Formula & Space group & measured & Method & Result \\
\hline
SrLa2YIr & P4/mmm & - & r2SCAN meta-GGA & imaginary part of the dielectric constant due to interband transitions at 3 eV 9.1; imaginary part of the dielectric constant due to interband transitions at 5 eV 4.5 \\
PbLa2Cl8 & C2/m & - & r²SCAN with spin–orbit coupling & SOC-corrected r2SCAN band gap 3.24 eV \\
C₁₄H₁₀O₁₀ & No. 2 & volume 9.08 Å³/atom (100 K, diffraction) & r²SCAN+rVV10 & volume per atom 8.7 Å^3/atom \\
Ga₃CoCa & No. 12 & - & r2SCAN meta-GGA & free-carrier plasma frequency 3.14 eV; root mean square (RMS) electron velocity on the Fermi surface 4.85 ×10⁵ m/s; resistivity–mean free path product (ρλ) 27.0 ×10⁻¹⁶ Ω m²; lowest plasma frequency ω_p 2.65 eV; maximum plasma frequency 3.40 eV; resistivity–mean free path product along the best axis 22.9 ×10⁻¹⁶ Ω m² \\
Fe₂Ca₂LiN₃ & No. 15 & - & r2SCAN meta-GGA & net magnetization 0.00 μB/atom \\
C₂₈H₂₄CoN₄O₁₀ & No. 2 & - & r²SCAN+rVV10 & linear pressure coefficient of E_g -2.9 meV/GPa; calculated volume deformation potential of the band gap a_V 0.05 eV; calculated hydrostatic deformation potential of the lowest direct gap (dE/d ln V) 0.05 eV; incompressibility K 15.8 GPa \\
PdIBr₄ & No. 2 & - & r²SCAN+rVV10 & m_dh* 6.6 m_e; 300 K effective density of valence-band states N_V 4.2e+20 per cm³; energy offset ΔE to the next same-spin valence band 0.06 eV \\
Cr₅ZnS₈ & No. 119 & - & r2SCAN meta-GGA & CBM effective mass 1.30 m_e \\
Sc₇CoBr₁₂ & No. 148 & - & r²SCAN+rVV10 shifted to the HSE06 gap & long-wavelength refractive index 2.76; optical permittivity ε_opt 7.61; n(589 nm) 2.16; birefringence in the long-wavelength limit 0.601; birefringence at 589 nm 0.037; threshold energy for direct absorption of 1 per micrometer 0.69 eV \\
SnLa₄GeTe₂ & No. 10 & - & r²SCAN+rVV10 & density of states at the Fermi level with spin-orbit coupling 0.12 per eV per atom \\
Fr2MnI5 & I4mm & - & r²SCAN+U+rVV10 shifted to the HSE06 gap & calculated onset–gap separation (E_onset − E_gap) 0.09 eV; threshold energy for direct absorption of 10 per micrometer 0.86 eV; absorption coefficient at 589 nm from direct transitions 2.1 per μm; ideal PCE at 0.5 μm absorber thickness (direct transitions only) 19.3 % \\
C₁₆H₂₄Mn₂N₂O₁₀ & No. 2 & - & r²SCAN+rVV10 & Bader volume averaged over N sites 10.9 Å3; Bader volume averaged over H sites 6.1 Å3; Bader volume averaged over Mn sites 10.6 Å3; Bader volume averaged over C sites 7.2 Å3; Bader volume averaged over O sites 16.0 Å3 \\
Ir₂CoScB₂ & No. 65 & - & r2SCAN meta-GGA & Bader volume averaged over Sc sites 10.4 Å3; Bader volume averaged over Co sites 10.8 Å3; Bader volume averaged over Ir sites 17.8 Å3; Bader volume averaged over B sites 7.1 Å3 \\
Pu₂BaCs₂O₇ & No. 139 & - & r²SCAN shifted to the HSE06 gap & threshold energy for direct absorption of 1 per micrometer 2.97 eV; calculated onset–gap separation (E_onset − E_gap) 0.22 eV; threshold energy for direct absorption of 10 per micrometer 3.65 eV; absorption coefficient at 589 nm from direct transitions 0.00 per μm; ideal PCE at 0.5 μm absorber thickness (direct transitions only) 4.5 % \\
LaMo₃B₄O₁₂ & No. 155 & - & r²SCAN+U & energy offset ΔE to the next same-spin valence band 0.00 eV \\
Ag5Zn2Ga2 & P-1 & - & r2SCAN meta-GGA & elastic stiffness C45 -5.0 GPa; elastic stiffness C46 6.3 GPa; elastic stiffness C56 -4.7 GPa \\